| crystal | symmetry | case | method | remark | result | experiment |
|---|---|---|---|---|---|---|
| MoGeSi | I4mm | Sn_Ge defect, substitution level 1/9 | GGA-PBE | - | substitution energy 1.0 eV | - |
| ZrTi2N3 (100) | C2/m | film thickness 19.6 Å | r²SCAN | - | surface energy γ 1.2 J m⁻² | - |
| CuPt-ordered In0.5Ga0.5Sb | R3m | Cd_Ga defect, -1.5% biaxial strain in the (0001) plane (cubic {111}), 1 in 7 substituted | r²SCAN | - | computed E_gap (HOMO-LUMO) 0.000 eV | - |
| sodium lanthanum oxide (110) | I41/amd | film thickness 8.5 Å | GGA-PBE | - | EA 1.7 eV | - |
| B6As | R-3m | (10-11) surface, 9.7 Å film | DFT-LDA | doubtful: it includes the strain energy of another functional's geometry | surface energy γ 3.0 J m⁻² | - |
| Th2SiGeO8 | I-4m2 | - | GGA-PBEsol | - | low-frequency dielectric constant 14 | - |
| ordered Hf0.5Zr0.5O2 (110) | I41/a | film thickness 7.1 Å | vdW-DF-C09 | - | VBM depth below vacuum 5.9 eV | - |
| Si4GeC3 | P-43m | - | GGA-PBE | - | crystal density 3.542 g/cc; average nearest-neighbor distance 2.009 angstrom; unit-cell edge length a 4.697 angstrom; mean nearest-neighbour (NN) distance of carbon for a coordination number of 4 1.979 angstrom; mean nearest-neighbour (NN) distance of germanium for a coordination number of 4 2.222 angstrom | - |
| niobium carbide | P63/mmc | - | GGA-PBE | - | average volume per atom 11 Å3/atom | NbC (Fm-3m): volume = 11.16 Å³/atom (diffraction) |
| ordered Mo0.5W0.5Si2 | Cmmm | - | optB86b-vdW | doubtful | electronic DOS in a window of about ±0.2 eV centered on the Fermi energy 0.084 states/eV per atom | - |
| ordered Sn0.5Ge0.5O2 (001) | P21/c | film thickness 10.2 Å | GGA-PBEsol | - | EA 6.3 eV | - |
| ordered Sc0.6In0.4N | R-3m | - | DFT-LDA | - | average volume per atom 11 Å3/atom | - |
| RuGeS | Pmn21 | neutral S_i defect, 24 atoms per supercell | GGA-PBE | - | computed E_gap (HOMO-LUMO) 0.047 eV | - |
| palladium monosilicide | P213 | Sn_Si defect, substitution level 1/16 | GGA-PBE | - | electronic DOS in a window of about ±0.4 eV centered on the Fermi energy 0.385 states/eV per atom | - |
| Ge4Te3S | Pm-3m | - | GGA-PBE | - | θD from the mean sound velocity 301.1 K | - |
| wurtzite aluminum arsenide (11-20) | - | film thickness 12.0 Å | GGA-PBEsol | - | EA 3.9 eV | AlAs (F-43m): electron affinity = 3.5 eV (300 K) |
| trigonal Te | P3221 | neutral Te vacancy, 27-atom cell, from the pure elements | revPBE+D3(BJ) | doubtful: it includes the strain energy of another functional's geometry | formation energy 1.5 eV | Te (P3121): vacancy formation energy = 0.8 eV (single crystal, approximate, from quenched-in acceptor concentration attributed to vacancies, quenching) |
| ordered Sb2S1.5Se1.5 | Pm | neutral v_S defect (site 2 of 6), relative to the pure elements, supercell of 40 atoms | r2SCAN+D3(BJ) | - | formation energy 1.7 eV | - |
| FePdSnPb3 | C2 | - | GGA-PBE | - | electronic DOS in a window of about ±0.4 eV centered on the Fermi energy 0.718 states/eV per atom; spin polarization around the Fermi energy -37.02 %; largest local magnetic moment (spin contribution) 2.399 Bohr magnetons | - |
| rock-salt zirconium nitride | - | Pb_Zr defect, substitution level 1/16 | PW91 | doubtful: the k-mesh, or the interpolation on it, may be too coarse | electronic DOS in a window of about ±0.4 eV centered on the Fermi energy 0.310 states/eV per atom | - |
| ordered W0.5Mo0.5O3 | P4mm | vanadium-on-W substitution, biaxial ε∥ = -1.5% on (001), doping level 1/4 | GGA-PBE | - | unit-cell edge length a 5.251 angstrom; c-axis lattice parameter 4.205 angstrom; average distance from the impurity site to the 5 nearest atoms 1.822 angstrom; change in average atomic volume 0.836 % | - |
| ordered AlP0.5As0.5 | R3m | - | HSE | - | computed direct band gap 2.940 eV | - |
| antimonselite (antimony selenide) | - | - | rev-vdW-DF2 | - | direction-averaged hole mass mh (harmonic mean) 0.438 m₀ | - |
| Ta2NbAl9 | C2/m | - | DFT-LDA | - | electronic DOS in a window of about ±0.4 eV centered on the Fermi energy 0.163 states/eV per atom | - |